With r2SCAN+rVV10, we obtain for a 2D sheet of Ga2 Mn2 Se5 (remark: not the ground state) a total magnetic moment per atom of 1.11 μ_B/atom.
With DFT-HSE06, we obtain for Au1 Fe1 Ga2 (Pmma) a total magnetic moment per atom of 0.57 μ_B/atom.
With DFT-r2SCAN, we obtain for F2 Mn1 O1 (P4/mmm) a total magnetic moment per atom of 0.75 μ_B/atom.
With DFT-PBEsol, we obtain for Ta5VAu2 (P-4m2) a total magnetic moment per atom of 0.22 μ_B/atom.
Calculations on Fe1 Ge2 Ni1 (P6/mmm) (1 + 1 superlattice) with DFT-PBEsol yield a total magnetic moment per atom of 0.32 μ_B/atom.
With DFT-PBEsol, we obtain for Ge2 Mn2 Mo2 Ta1 V1 (P-4m2) (2 + 2 superlattice) (remark: doubtful) a total magnetic moment per atom of 0.44 μ_B/atom.
With DFT (LDA), we obtain for L10 CoPt (P4/mmm) a total magnetic moment per atom of 1.05 μ_B/atom. In the lab, it shows a net moment of 1.2 μB/atom.
Calculations on Hf2Ti2Te3Se3 (P-1) (2 + 2 superlattice) with DFT-HSE06 yield a total magnetic moment per atom of 0.21 μ_B/atom.
Calculations on Co3 Pt1 (P4/mmm) with DFT-PBEsol yield a total magnetic moment per atom of 1.34 μ_B/atom.
Calculations on AuNiO2 (R-3m) with DFT-PBEsol yield a total magnetic moment per atom of 0.21 μ_B/atom.
With DFT-PBEsol, we obtain for Fe4 Nb1 Pt2 Ta1 (P4/mmm) (2 + 2 superlattice) a total magnetic moment per atom of 0.69 μ_B/atom.
Calculations on Mn2AlGa (P4/mmm) with DFT-PBEsol yield a total magnetic moment per atom of 1.17 μ_B/atom.
With DFT-HSE06, we obtain for Mo1 O8 Sn2 W1 (Imm2) (1 + 1 superlattice) a total magnetic moment per atom of 0.33 μ_B/atom.
Calculations on MnCo3Ga2 (Cmmm) with SCAN+rVV10 yield a total magnetic moment per atom of 0.93 μ_B/atom.
Calculations on Co1 Ge1 Mn1 (P63/mmc) with DFT-r2SCAN yield a total magnetic moment per atom of 1.45 μ_B/atom. Measurements on it find a saturation moment per atom of 0.9267 μB (hexagonal Ni2In-type, literature measurement).
With DFT-HSE06, we obtain for Cu1 Hg1 Mn2 Zn6 Zr2 (R3m) (1 + 1 superlattice) a total magnetic moment per atom of 0.27 μ_B/atom.
Calculations on Cu1 Dy1 O1 Se1 (P4/nmm) with DFT-HSE06 yield a total magnetic moment per atom of 1.25 μ_B/atom.
Calculations on Al1 Fe2 Hf1 (Fm-3m) with DFT-PBEsol yield a total magnetic moment per atom of 0.22 μ_B/atom.
With DFT-r2SCAN, we obtain for Co1 Cu1 F4 (P-421m) (2 + 2 superlattice) a total magnetic moment per atom of 0.67 μ_B/atom.
With MVS, we obtain for Ag2AlFeS4 (I-4) a total magnetic moment per atom of 0.62 μ_B/atom.
Calculations on Ca1 Co1 Sn1 (P4/nmm) with PBEsol+SOC yield a total magnetic moment per atom of 0.19 μ_B/atom.
With DFT (LDA), we obtain for Co1 Ni1 Pt4 (P4/mmm) (1 + 1 superlattice) a total magnetic moment per atom of 0.61 μ_B/atom.
Calculations on FeCoNi2 (P4/mmm) with DFT (LDA) yield a total magnetic moment per atom of 1.35 μ_B/atom.
With HISS, we obtain for CoPd3 (I4/mmm) a total magnetic moment per atom of 0.79 μ_B/atom. As measured, CoPd3 (phase not stated) has a saturation moment per atom of 0.84 μB.
With HSE12, we obtain for Cr1 Mn1 P2 (Pmn21) a total magnetic moment per atom of 0.75 μ_B/atom.
With OFR2, we obtain for Au1 Ni2 (P-3m1) a total magnetic moment per atom of 0.42 μ_B/atom.
Calculations on Au2 Ti1 (Cmcm) with DFT-PBEsol yield a total magnetic moment per atom of 0.23 μ_B/atom.
With OFR2, we obtain for Mn1 Ni6 Pt1 (P4/mmm) (1 + 1 superlattice) a total magnetic moment per atom of 0.90 μ_B/atom.
With DFT-HSE06, we obtain for Co1 Ni1 Si2 (Pmm2) (3 + 3 superlattice) a total magnetic moment per atom of 0.14 μ_B/atom.
Calculations on Se4 V1 Zn2 (I-4) with DFT-r2SCAN yield a total magnetic moment per atom of 0.14 μ_B/atom.
With DFT-PBEsol, we obtain for HfTiCu3 (P21/m) (2 + 2 superlattice) a total magnetic moment per atom of 0.05 μ_B/atom.
Calculations on D022 VPd3 with DFT-PBEsol yield a total magnetic moment per atom of 0.09 μ_B/atom.